DFT results

Li2N3Cl [No. 26]
functional: DFT (PBE)
bulk modulus: 15 GPa

Li3Sc3Nb2C4 [R-3m]
functional: r2SCAN meta-GGA
bulk modulus: 58 GPa

Bi2Ca2Ba2O [No. 139]
functional: r²SCAN+rVV10
bulk modulus: 42 GPa

Zn2AgPd3Te2 [No. 51]
functional: r²SCAN+rVV10
bulk modulus: 112 GPa

ZnHf [No. 221]
functional: r2SCAN meta-GGA
bulk modulus: 126 GPa

A15 OsCr3
functional: DFT (PBE)
bulk modulus: 284 GPa

calcium magnesium carbonate [No. 167]
functional: r2SCAN meta-GGA
bulk modulus: 99 GPa
experiment: CaMg(CO3)2 (dolomite, R-3): bulk modulus 94.1 GPa (single crystal, high-pressure single-crystal X-ray diffraction)

WCoP [P-62m]
functional: r2SCAN meta-GGA
bulk modulus: 286 GPa

BaVN2I [C2221]
functional: r²SCAN+rVV10
bulk modulus: 36 GPa

hexagonal tungsten disulfide
functional: r2SCAN meta-GGA
bulk modulus: 44 GPa
experiment: bulk modulus 61 GPa

PtRbTe [No. 194]
functional: r2SCAN meta-GGA
bulk modulus: 43 GPa

LuKSe2 [No. 141], no spin
functional: r2SCAN meta-GGA
bulk modulus: 44 GPa

KLiN2O6 [No. 148]
functional: r²SCAN+rVV10
bulk modulus: 33 GPa

MnLa3As3O [No. 160]
functional: r2SCAN meta-GGA
bulk modulus: 74 GPa

ThCr2Si2-type LuIr2Si2 [I4/mmm]
functional: r2SCAN meta-GGA
bulk modulus: 197 GPa

LiNaS [No. 129]
functional: r2SCAN meta-GGA
bulk modulus: 38 GPa

double perovskite DyBa2SbO6
functional: DFT (PBE)
bulk modulus: 130 GPa

AgInSe2 [Pna21]
functional: r²SCAN+rVV10
bulk modulus: 53 GPa
experiment: AgInSe2 (chalcopyrite, I-42d): bulk modulus 42 GPa

Ti2ON [P4/mmm]
functional: DFT (PBE)
bulk modulus: 251 GPa

moganite (silica) [No. 15]
functional: r2SCAN meta-GGA
bulk modulus: 26 GPa
experiment: SiO2 (rutile-type (stishovite), P42/mnm): bulk modulus 309.9 GPa (300 K, X-ray diffraction in diamond anvil cell)

TbReSi2 [Cmcm]
functional: DFT (PBE)
bulk modulus: 128 GPa

TiGa [I41/amd]
functional: r2SCAN meta-GGA
bulk modulus: 124 GPa

WTc2C3 [P-62m]
functional: r2SCAN meta-GGA
bulk modulus: 395 GPa

Be2MgN2 [No. 70]
functional: DFT (PBE)
bulk modulus: 177 GPa

V2SnTi3S4 [No. 187]
functional: DFT (PBE)
bulk modulus: 114 GPa

Sb2C6AsF9 [No. 1]
functional: r²SCAN+rVV10
bulk modulus: 54 GPa

ZnNa2H4 [No. 63]
functional: r2SCAN meta-GGA
bulk modulus: 25 GPa

PbAgI3 [No. 162]
functional: r²SCAN+rVV10
bulk modulus: 18 GPa

Lu4C3 [No. 221]
functional: r2SCAN meta-GGA
bulk modulus: 125 GPa

RuScSi [No. 62]
functional: r2SCAN meta-GGA
bulk modulus: 162 GPa

AlCoNi2 [No. 123]
functional: r2SCAN meta-GGA
bulk modulus: 192 GPa

Tl5RhGd [No. 123]
functional: r2SCAN meta-GGA
bulk modulus: 65 GPa